Simulation summary

wurtzite GaP (space group P63mc), (0001)-plane biaxial strain: -0.75%
functional: PET-OMAD-S (machine-learned potential)
atomic volume: 19.9 Å^3/atom
experiment: unstrained GaP (F-43m): volume 20.24 Å³/atom (diffraction)

Sr2CoO2I2, ultrathin sheet
functional: GGA-PBE
mean density of states in a window of roughly ±0.2 eV centred on E_F: 0.318 states/eV per atom
spin polarisation near the Fermi level: -77.39 %
largest local spin magnetic moment μ_spin: 2.326 μB

layered Li2MnO3 (space group C2/m)
functional: MACE-MPA-0 (machine-learned potential)
atomic volume: 8.7 Å^3/atom
experiment: volume 8.24 Å³/atom (diffraction)

antiperovskite La3AlN
functional: GGA-PBEsol
wavenumber of the lowest-lying optical phonon at the Brillouin zone centre (negative if imaginary): 75.52 1/cm

orthorhombic HfIr3Rh3As4 (space group Amm2), (100)-plane biaxial strain: -2%
functional: r²SCAN
mean density of states in a window of roughly ±0.4 eV centred on E_F: 0.470 states/eV per atom

Zn10SSe8Te (space group Cm), -3% biaxial strain in the (001) plane
functional: GGA-PBEsol
largest Te–ligand distance in the first coordination shell: 2.583 Å
strain along the (001) plane normal: 2.473 %

β-Li2TiO3
functional: GGA-PBE
atomic volume: 9.0 Å^3/atom
experiment: volume 8.86 Å³/atom (diffraction)

B2 CoAl (space group Pm-3m)
functional: GGA-PBEsol
atomic volume: 11.3 Å^3/atom

trigonal In2Ga3AlN6 (space group P3m1), (11-20)-plane biaxial strain: -1.6%
functional: PET-MAD-S 1.6 (machine-learned potential)
elastic strain energy: 6.762 meV atom⁻¹
average in-plane normal stress (+ tensile, − compressive): -5.390 GPa

AgAlTe2 (space group I-42d)
functional: PBE+D3(BJ)
electron band mass: 0.12 m_0

tetragonal KCoO4 (space group I41/a)
functional: GGA-PBE
remark: doubtful
electron band mass: 2.76 m_0

Ni3Fe (space group Pmmn)
functional: MEAM (force field)
atomic volume: 11.3 Å^3/atom
experiment: Ni3Fe (Pm-3m): volume 11.14 Å³/atom (diffraction)

cubic CaTi2GeO6 (space group Fm-3m), pressure: 9 GPa
functional: CHGNet 0.3.0 (machine-learned potential)
wavenumber of the lowest-lying optical phonon at the Brillouin zone centre (negative if imaginary): -348.5 1/cm

tetragonal Ga2AsBi (space group P-4m2), (110)-plane biaxial strain: -2.25%
functional: GGA-PBE
elastic strain energy: 6.663 meV atom⁻¹
average in-plane normal stress (+ tensile, − compressive): -1.700 GPa

spinel Ni2GeO4, (001)-plane biaxial strain: +0.75%
functional: GGA-PBEsol
atomic volume: 9.9 Å^3/atom

PtTe2 (space group P-3m1)
functional: WC
mean density of states in a window of roughly ±0.2 eV centred on E_F: 0.427 states/eV per atom

orthorhombic HfZr2SiO8 (space group C222)
functional: MACE-MPA-0+D3(BJ) (machine-learned potential)
wavenumber of the lowest-lying optical phonon at the Brillouin zone centre (negative if imaginary): 68.02 1/cm

cubic B4SbP3 (space group P-43m), (110)-plane biaxial strain: +3%
functional: GGA-PBE
crystallographic density D_x: 3.840 g cm⁻³
avg. NN distance r_NN: 2.047 Å
shortest center-to-vertex distance in the B coordination polyhedron: 2.023 Å
largest B–ligand distance in the first coordination shell: 2.228 Å
strain along the (110) plane normal: -0.712 %

TiGeO4 (space group Cmmm)
functional: LDA
atomic volume: 9.7 Å^3/atom

WSSe, sheet, +1.6% biaxial strain in its plane
functional: GFN1-xTB (tight binding)
elastic strain energy: 6.185 meV atom⁻¹
average in-plane stress (tensile positive): 1.966 N/m

monoclinic InVS2Se2 (space group Cm)
functional: PBE+D3(BJ)
shortest center-to-vertex distance in the S coordination polyhedron: 2.331 Å
largest S–ligand distance in the first coordination shell: 2.696 Å

monoclinic Cu6Al5 (space group C2/c)
functional: PET-OMAD-S (machine-learned potential)
atomic volume: 14.2 Å^3/atom

cubic perovskite RbZnF3, sheared by +1.5% between the [110] and [001] axes
functional: HSE06@PBE
computed VBM–CBM gap: 6.30 eV

monoclinic SnZr2O6 (space group C2)
functional: GGA-PBEsol
heat of formation: -2.54 eV per atom